Simulation summary

[r²SCAN with independent particles and HSE06's gap] CuIn2Se3Cl (space group Cm): polarization anisotropy of the absorption onset = 0.45 eV, ion-clamped dielectric constant within the independent-particle approximation (IPA) = 6.36, theoretical maximum solar cell efficiency for a film 500 nm thick = 30.9 %, optical absorption coefficient α at 589 nm = 4.10 per μm
[r²SCAN+rVV10] In₈SbAs₇ (space group F-43m): volume = 28.9 Å³ per atom
[r²SCAN+U] Y₂CrTaO₇ (space group Imma): volume = 12.0 Å³ per atom
[HSE06+D3] AgCd2GaS4 (space group Pmn21): computed Eg^dir = 2.32 eV, density ρ = 4.85 g/cm3, ΔE vs. competing phases = 0 meV per atom; vs experimental value: band gap = 2.28 eV (single crystal, 297 K, optical absorption edge), density = 4.726 g/cm³ (orthorhombic, X-ray density)
[r2SCAN] CuAlTe2 (space group I-42d): volume = 27.4 Å³ per atom
[r2SCAN] GaAl₃Se₆ (space group P3): volume = 32.8 Å³ per atom
[HSE06] KTmO2 (space group R-3m): volume = 15.4 Å³ per atom
[HSE06] CaPtO₂ (space group C2/m): computed VBM–CBM gap = 3.18 eV
[r²SCAN+U] Lu₃BiMo₂O₁₂ (space group P2/c): volume = 12.3 Å³ per atom
[r2SCAN] Al₁₆SiSb₁₅ (space group I-43m): density ρ = 4.09 g/cm3, ΔE vs. competing phases = 27 meV per atom, cohesive energy (E_coh) = 3.36 eV atom⁻¹, density of states at the Fermi level = 0.18 per eV per atom
[r2SCAN] AlReO₄ (space group I-4m2): smallest principal plasma frequency ħω_p = 0.06 eV, second-highest principal plasma energy divided by the highest = 1, total solar absorptance of a smooth, flat surface = 56 %, T_vis (daylight, 10 nm thick film) = 94 %, localized surface plasmon resonance quality factor −ε1/ε2 at 633 nm = 0.00, spectral reflectance at 633 nm = 46 %
[r²SCAN+rVV10] Zn6Ga2Sb4Te5 (space group P21): computed Eg^dir = 1.13 eV
[Eliashberg theory (on r²SCAN's linear response, with PBEsol's spin-orbit correction)] HfTi₂Nb₄Mo (space group R-3m), spin-orbit: if heavy: isotropic Eliashberg Tc = 15.8 K, Tc (anisotropic Eliashberg, r2SCAN, any SOC correction included) = 16.4 K, electron-phonon interaction constant λ = 1.27, logarithmic average phonon frequency ω_log in r2SCAN, including any spin-orbit correction = 15.3 meV, Sommerfeld coefficient γ (r2SCAN, SOC-corrected where applicable) = 60.58 mJ/(mol K²), r2SCAN London penetration depth λL in the clean limit, including any SOC correction = 72 nm
[the Boltzmann equation for a metal (r²SCAN, scaled by Ziman's formula, with PBEsol's spin-orbit correction)] Ta3B2 (space group P4/mbm): phonon contribution to the resistivity at 77 K from Ziman's formula with the r2SCAN functional and any spin-orbit coupling (SOC) correction = 1.04 μΩ-cm
[HSE06] LiZrPtGa (space group F-43m): net spin moment = 0.00 Bohr magnetons per atom
[r²SCAN+U] monoclinic iron(III) niobate (space group P2/c): largest atomic magnetic moment = 3.99 μ_B, magnetisation μ0M = 0.00 T, ferromagnetic stabilization energy relative to the lowest competing magnetic order = -18 meV per magnetic atom